Calculated properties

PET-OMat-S (machine-learned potential) run on tetragonal RuNiAl3 [I4mm], (110) slab, 6.5-Å-thick slab finished: specific surface energy = 1.61 J/m2
PBE+SOC run on monoclinic ZrTiSe4 [P2/m], atomically thin sheet, N = 3 layers (remark: doubtful) finished: DOS within ~0.2 eV of EF = 0.184 states/eV per atom
DFT (PBE) run on orthorhombic Mg6As2BiSb [Fmm2] finished: bulk modulus = 38 GPa
SevenNet-0 (machine-learned potential) run on WMoSe2Te2 [P3m1], neutral Mo-on-W antisite (site 1 of 2), 36-atom cell, from the pure elements (remark: doubtful: it includes the strain energy of another functional's geometry) finished: formation energy E_f = -0.41 eV
DFT (PBEsol) run on Pt2Mo-type VNi2 [Immm], (001) surface, 7.5 Å film finished: work function Φ = 5.02 eV
HSE06 hybrid DFT run on orthorhombic TaNbO5 [Pmm2] finished: calculated max. energy gap near EF = 3.370 eV, calculated energy of the lowest unoccupied state relative to the highest occupied state = 3.370 eV
DFT (PBE) run on CsCl-type TaW, (110) slab, 13.8-Å-thick slab finished: average nearest-neighbor distance = 2.772 Å, geometric slab thickness excluding atomic radii = 11.38 Å, minimum interatomic distance = 2.752 Å
HSE06@PBE run on t-HfO2, nitrogen at the oxygen position (N_O), biaxial ε∥ = +1% on (001), 6.25% N finished: calculated max. energy gap near EF = 3.320 eV, calculated energy of the lowest unoccupied state relative to the highest occupied state = 1.752 eV, cell spin magnetic moment = 1 μ_B, largest single-site spin moment (m_max) = 0.228 μ_B [experiment: undoped HfO2 (monoclinic, P21/c): band gap = 5.8 eV]
PET-MAD-S 1.6 (machine-learned potential) run on monoclinic SnSi3 [C2/m] finished: VRH shear modulus G = 43.12 GPa, polycrystalline Young's modulus (Hill) = 108.0 GPa, ν_VRH = 0.252, Vickers hardness (empirical model) = 6.511 GPa, polycrystalline longitudinal sound velocity = 6.000 km s⁻¹, polycrystalline shear wave velocity = 3.455 km s⁻¹
r2SCAN meta-GGA run on rhombohedral Sr3LaSi8 [R32], gallium at the silicon position (Ga_Si) (site 1 of 2), substituted fraction x = 1/16 finished: lattice constant a = 9.249 Å, c-axis lattice parameter = 11.30 Å, average distance from the dopant site to its 3 nearest neighbors = 2.447 Å, relative change in mean atomic volume = 0.568 %
DFT (PBEsol) run on InGa5Sc2N8 [P-42m], Pb substituting for Sc (site 1 of 2), 1 in 4 finished: lattice constant a = 4.661 Å, c-axis lattice parameter = 9.422 Å, average distance from the dopant site to its 4 nearest neighbors = 2.220 Å, relative change in mean atomic volume = 2.106 %
DFT-LDA run on hexagonal Ti3Pb [P6_3/mmc] (remark: doubtful: it includes the strain energy of another functional's geometry) finished: enthalpy of formation = -0.10 eV/atom
PBE+D3 run on rhombohedral CdZnSSe [R3m], aluminum at the zinc position (Al_Zn), substituted fraction x = 1/7 (remark: doubtful: it includes the strain energy of another functional's geometry) finished: substitutional energy = 0.34 eV
DFT (PBE) run on trigonal Ta3Nb2VC3 [P3m1], hafnium at the niobium position (Hf_Nb) (site 1 of 2), substituted fraction x = 1/8 (remark: doubtful: it includes the strain energy of another functional's geometry) finished: substitutional energy = -0.05 eV
r2SCAN meta-GGA run on WC-type TaN, (11-20) slab, 7.3-Å-thick slab (remark: doubtful: it includes the strain energy of another functional's geometry) finished: specific surface energy = 3.45 J/m2
DFT (PBE) run on zincblende HgTe finished: volume = 36.9 Å³ per atom [experiment: volume = 33.50 Å³/atom (diffraction)]
PET-OMAD-S (machine-learned potential) run on Ag3AuCd4Sb4 [P-43m] finished: Debye temperature (elastic) = 120.2 K
DFT-LDA run on CoPt, (001)-oriented slab, ~9 Å thick ({311} of the parent cubic lattice) finished: work function Φ = 5.38 eV
DFT-LDA run on hcp Ag finished: volume = 16.4 Å³ per atom [experiment: volume = 17.81 Å³/atom (diffraction)]
DFT (PBEsol) run on monoclinic TiGeSi [C2/c] finished: volume = 14.7 Å³ per atom
DFT (PBEsol) run on PbGeO3 [C2/m], (001) surface, 20.1 Å film finished: calculated smallest direct gap = 1.234 eV
HSE06 hybrid DFT run on MnBi2Se2Te2 [R-3m], sheet, 2 layers finished: ionisation energy = 5.66 eV
DFT (PBEsol) run on wurtzite MgTe, neutral magnesium vacancy defect (Vac_Mg), tellurium-rich, 36 atoms/cell finished: formation energy E_f = 2.43 eV
PET-OMAD-S (machine-learned potential) run on HfTa2Si6 [C222] finished: lowest ω_opt(Γ) (< 0 if imaginary) = 102.3 1/cm